## AlAsGa$_3$P$_2$Sb [Amm2]
DFT (PBEsol) results
remark: doubtful
hole mass (harmonic mean over directions): 0.289 m_e

## Br$_2$MoN$_2$W [P$\bar{6}$m2], at 10 GPa
PBE+D3(BJ) results
volume: 13.4 Å³ per atom

## CaMgO$_8$Pt$_6$ [Pm$\bar{3}$]
DFT (PBE) results
lattice constant a: 5.820 Å
density: 11.48 g/cm³
mean distance to the nearest neighbour: 2.119 Å

## α-Al
WC results
density of states within about 0.2 eV of the Fermi level: 0.391 states/eV per atom

## MnHfO3 [R3c], +1.5% biaxial strain in the (0001) plane
SevenNet-l3i5 (machine-learned potential) results
energy relative to the unstrained cell: 4.826 meV/atom
mean in-plane stress, positive in tension: 4.179 GPa

## CaAuGe [P-62m]
PET-OMAD-S (machine-learned potential) results
energy of formation: -0.65 eV per atom

## CdZn3S3Se [P3m1]
DFT (PBEsol) results
remark: doubtful
mean electronic relative permittivity: 6.505
long-wavelength refractive index (mean over directions): 2.550

## CO$_4$Sn [I$\bar{4}$]
DFT (PBE) results
remark: doubtful
hole mass (harmonic mean over directions): 3.255 m_e

## Cs$_2$F$_6$NiTl [Fm$\bar{3}$m]
DFT (r2SCAN) results
remark: doubtful: it includes the strain energy of another functional's geometry
energy of formation: -2.47 eV per atom

## Cl$_6$FeSc, nanosheet, +1% biaxial strain in its plane
DFT (PBE) results
remark: doubtful
mean electron mass: 4.33 electron masses

## NiAs-type STi
DFT (PBE) results
volume: 14.9 Å³ per atom
observed: volume = 15.18 Å³/atom (diffraction)

## α-PbO2-type O$_2$Sn [Pbcn], -1% biaxial strain in the (010) plane
HSE06@PBE results
calculated smallest direct gap: 3.130 eV
observed: O2Sn (Pbcn): band gap = 3.74 eV (film, optical transmission)